First-principles data

[AM05] LiBiBa₆N₂ in #187: volume = 35.2 A^3/atom
[PET-OMat-S (machine-learned potential)] Co₄C in #221: volume = 10.2 A^3/atom
[PET-OMAD-S (machine-learned potential)] C40 NbSi2 in P6222: volume = 14.4 A^3/atom [experiment: volume = 14.60 Å³/atom (diffraction)]
[SevenNet-l3i5 (machine-learned potential)] MnP-type chromium monophosphide: volume = 12.1 A^3/atom [experiment: volume = 12.47 Å³/atom (diffraction)]
[PBE+D3(BJ)] ordered In₀.₅Ga₀.₅S in #160: volume = 23.7 A^3/atom
[GGA-PBEsol] gamma-CuTi-type TiAg: volume = 16.6 A^3/atom [experiment: TiAg (P4/mmm): volume = 17.17 Å³/atom (diffraction)]
[GGA-PBEsol] Cu₂Al₃ in #164: volume = 14.5 A^3/atom
[GGA-PBEsol] Cd₃Se₂Te in #156: volume = 30.2 A^3/atom
[EAM (force field)] TiPtNiAl₃ in #38 (remark: doubtful: it relaxed to a cell whose proportions differ from the given one's by over 8%): volume = 15.2 A^3/atom
[GGA-PBEsol] Hf₃GeSi₂N₈ in #6: volume = 13.7 A^3/atom
[PBEsol+U] Cs₂MnHgF₆ in #225: volume = 18.8 A^3/atom
[MACE-MPA-0+D3(BJ) (machine-learned potential)] NaLaHfZrO6 in I-4: volume = 13.5 A^3/atom
[CHGNet 0.3.0 (machine-learned potential)] ordered In₀.₆Ga₀.₄As in #119: volume = 27.2 A^3/atom
[GGA-PBEsol] LuSc2N3 in P-3m1: volume = 11.8 A^3/atom
[PET-OMAD-S (machine-learned potential)] ordered Ga₀.₅Al₀.₅P in #8: volume = 20.3 A^3/atom
[GGA-PBEsol] Cd₄HgSSe₄ in #160: volume = 27.7 A^3/atom
[GGA-PBE] SiGeC14 in Imm2: volume = 7.1 A^3/atom
[PET-OMAD-S (machine-learned potential)] InAl2P3 in Imm2: volume = 21.9 A^3/atom
[rigid-ion Morse (force field)] Ge3SiO8 in P2/m: volume = 9.1 A^3/atom
[PET-OMat-S+D3(BJ) (machine-learned potential)] In₃GaTe₂Se₂ in #8: volume = 31.1 A^3/atom
[MACE-MPA-0 (machine-learned potential)] Pt₄Ag₄Mg₃Pb in #25: volume = 19.0 A^3/atom
[GGA-PBEsol] zirconium silicon selenide in #129: volume = 17.9 A^3/atom [experiment: volume = 18.30 Å³/atom (diffraction)]
[rigid-ion Morse (force field)] Si2GeO6 in C2: volume = 13.7 A^3/atom
[MACE-MPA-0 (machine-learned potential)] BaSrRuO₄ in #107: volume = 15.0 A^3/atom
[GGA-PBE] MoSi2-type Ti₂Zn: volume = 16.5 A^3/atom
[GGA-PBEsol] carborundum in #194: volume = 8.3 A^3/atom [experiment: SiC (R3m): volume = 10.33 Å³/atom (diffraction)]
[GGA-PBEsol] MgZn₃SSeTe₂ in #6: volume = 25.2 A^3/atom
[GGA-PBE] InGa2Al2As5 in Cm: volume = 24.8 A^3/atom
[PET-OMat-S (machine-learned potential)] ordered In₀.₇₅Al₀.₂₅N in #12: volume = 12.0 A^3/atom
[GGA-PBEsol] ordered Hg₀.₅Zn₀.₅Te in #160: volume = 31.2 A^3/atom
[CHGNet 0.3.0 (machine-learned potential)] Mn2SeSO8 in Amm2: volume = 13.3 A^3/atom
[GGA-PBEsol] Ti2TaNi2PdGe3 in Amm2: volume = 14.2 A^3/atom